Computed values

We ran PBEsol on cubic InNi3N (space group No. 221) and found that its bulk modulus B is 210 GPa.
When cubic CaCl2 (space group No. 225) is calculated with revPBE+D3, the bulk modulus B is 41 GPa.
When cubic CuLi2Ge (space group No. 216) is calculated with PBEsol, the bulk modulus B is 67 GPa.
When antifluorite Na2S (space group No. 225) (at 1.5 gigapascals) is calculated with PBEsol, the bulk modulus B is 36 GPa. Experiment gives Na2S (antifluorite, Fm-3m) at ambient pressure a bulk modulus of 49.4 GPa.
When MgAgAs-type SnAuSc is calculated with PET-OMAD-S (machine-learned potential), the bulk modulus B is 94 GPa.
We ran PBE on cubic CdPdMgLi (space group No. 216) and found that its bulk modulus B is 66 GPa.
When ε-TiH2 (at 3 gigapascals) is calculated with PBEsol, the bulk modulus B is 162 GPa. Measurements on TiH2 (I4/mmm) find a bulk modulus of 142 GPa (powder, synchrotron X-ray diffraction to 90 GPa).
When cubic Ag3CuI4 (space group No. 215) is calculated with PBE, the bulk modulus B is 29 GPa.
We ran PET-OMAD-S (machine-learned potential) on PdAl (space group P213) and found that its bulk modulus B is 151 GPa.
We ran PBEsol on B1 MgSe (at 6 gigapascals) and found that its bulk modulus B is 89 GPa. As measured, MgSe (Fm-3m) has a bulk modulus of 62.8 GPa (powder, energy-dispersive X-ray diffraction under pressure).
We ran PBEsol on Ba4SO3 (space group Pm-3m) and found that its bulk modulus B is 63 GPa.
When cubic HfTa3C4 (space group No. 221) is calculated with PBEsol, the bulk modulus B is 322 GPa.